{"formula": "In4SbTe3S", "sg": "Cm", "xc": "PBEsol", "energy of formation [eV/atom]": -0.24}
{"formula": "LaPtAuPb2", "sg": "P4/nmm", "xc": "HSE06", "remark": "doubtful: it includes the strain energy of another functional's geometry", "energy of formation [eV/atom]": -0.62}
{"formula": "C28H30O2S2", "sg": "P-1", "xc": "r²SCAN+D4", "remark": "doubtful: the cell isn't fully relaxed", "hole mass (harmonic mean over directions) [m_e]": 2.291}
{"formula": "stannite Cu2ZnSiS4", "case": "+0.8% biaxial strain parallel to (110)", "xc": "r²SCAN", "median energy of the optical transitions [eV]": 6.051, "energy relative to the unstrained cell [meV/atom]": 1.038, "mean in-plane stress, positive in tension [GPa]": 1.262}
{"formula": "A15 V3Au", "sg": "Pm-3n", "xc": "HSE03", "computed band gap [eV]": 0.00, "observed": "band gap 0 eV (A15, a metal, no gap)"}
{"formula": "PbHfN2", "sg": "P4/nmm", "case": "lattice fixed to that of BaHfN2", "xc": "PBEsol", "remark": "doubtful: two programs disagree under PBEsol", "computed band gap [eV]": 0.58}
{"formula": "3R-CuGaO2", "case": "+2.25% shear deformation between [1-100] and [0001]", "xc": "r²SCAN", "remark": "doubtful", "hole mass (harmonic mean over directions) [m_e]": 2.008}
{"formula": "BeCdSiO4", "sg": "I-4", "case": "lattice fixed to that of BeCdGeO4", "xc": "SevenNet-0+D3(BJ) (machine-learned potential)", "bulk modulus [GPa]": 82}
{"formula": "TaIr5", "sg": "C2/m", "case": "on the lattice of TaPt5", "xc": "r²SCAN+rVV10", "computed band gap [eV]": 0.00}
{"formula": "TaTiPt2", "sg": "P4/mmm", "case": "lattice fixed to that of TaTiRu2", "xc": "LAK", "density of states within about 0.2 eV of the Fermi level [states/eV per atom]": 1.144, "mean Fermi velocity [10⁵ m/s]": 4.437}
{"formula": "YAlO2S", "sg": "P4mm", "case": "-2.4% biaxial strain parallel to (001)", "xc": "r²SCAN", "computed band gap [eV]": 3.97}
{"formula": "Fr2HfH6", "sg": "P-3m1", "xc": "r²SCAN", "volume [Å³/atom]": 20.8}
{"formula": "SnPbGe2", "sg": "Cc", "xc": "AM05", "remark": "doubtful: it includes the strain energy of another functional's geometry", "energy of formation [eV/atom]": 0.18}
{"formula": "Ba6CdAu", "sg": "I4/mmm", "xc": "PET-MAD-S 1.6 (machine-learned potential)", "shear modulus (Hill average) [GPa]": 5.74, "Young's modulus (Hill average) [GPa]": 15.07, "elastic constant C11 [GPa]": 17.19, "elastic constant C12 [GPa]": 14.58, "elastic constant C13 [GPa]": 8.97, "elastic constant C33 [GPa]": 21.66}
{"formula": "Ti6ZnBi2", "sg": "P-62m", "xc": "PBEsol+DMFT", "largest lasting moment of a d shell in the paramagnet [μB]": 0.223, "largest instantaneous moment of a d shell [μB]": 1.713, "mass enhancement of the quasiparticles": 1.291}
{"formula": "C26H12F6P2S4", "sg": "P-1", "xc": "TASK", "remark": "doubtful", "mean electron mass [m_e]": 4.40}
{"formula": "Rb2KNb3O9", "sg": "P3m1", "xc": "OFR2", "volume [Å³/atom]": 13.3}
{"formula": "In2Si2O7", "sg": "P21/m", "case": "+0.75% uniaxial strain along [100]", "xc": "PET-OMat-S (machine-learned potential)", "volume [Å³/atom]": 12.3, "observed": "unstrained In2Si2O7 (C2/m): volume 11.89 Å³/atom (300 K, diffraction)"}
{"formula": "Al8PAs3Sb4", "sg": "C2", "case": "uniaxially strained by -0.75% along [010]", "xc": "r²SCAN", "volume [Å³/atom]": 25.6}
{"formula": "Zn3Al2S5Se", "sg": "R3", "xc": "PET-OMat-S (machine-learned potential)", "bulk modulus [GPa]": 47}
{"formula": "Hf3Rh2PdAl3", "sg": "P-62m", "case": "-2% biaxial strain parallel to (0001)", "xc": "mBEEF", "density of states within about 0.2 eV of the Fermi level [states/eV per atom]": 0.454}
{"formula": "Ag3AuCd2Ge2S4Se4", "sg": "C2", "xc": "PET-MAD-S 1.6 (machine-learned potential)", "lowest optical phonon at the zone centre (negative if imaginary) [cm⁻¹]": 19.00}
{"formula": "RbMgAgTe2", "sg": "I-4m2", "xc": "TM", "mean electron mass [m_e]": 0.18}
{"formula": "Hf4ScGaN2", "sg": "P-6m2", "case": "uniaxially strained by +2% along [1-100]", "xc": "PBEsol", "volume [Å³/atom]": 16.3}
{"formula": "C5H4N2O3S2", "sg": "P-1", "xc": "r²SCAN+D3(BJ)-ATM", "energy of formation [eV/atom]": -0.45}
{"formula": "Ta4Nb7", "sg": "P-1", "case": "-1% biaxial strain parallel to (001)", "xc": "r²SCAN", "density of states within about 0.4 eV of the Fermi level [states/eV per atom]": 1.349, "energy relative to the unstrained cell [meV/atom]": 2.148, "mean in-plane stress, positive in tension [GPa]": -1.893}
{"formula": "Cs3TaO4", "sg": "Imm2", "xc": "r²SCAN", "remark": "doubtful", "hole mass (harmonic mean over directions) [m_e]": 4.633}
{"formula": "HgZnSSe", "sg": "P63mc", "xc": "HSE06", "volume [Å³/atom]": 24.5}
{"formula": "C6Br3Cl3", "sg": "C2/c", "xc": "r²SCAN+D3(BJ)", "volume [Å³/atom]": 20.5}
{"formula": "MgCd3Te4", "sg": "I-42m", "xc": "PBEsol", "mean electron mass [m_e]": 0.09}
{"formula": "C5H4N2O2", "sg": "P21/m", "case": "3 GPa", "xc": "LDA", "remark": "doubtful", "mean electron mass [m_e]": 3.03}
{"formula": "Zn3CdPb4As6Sb2", "sg": "P1", "xc": "r²SCAN", "energy of formation [eV/atom]": -0.07}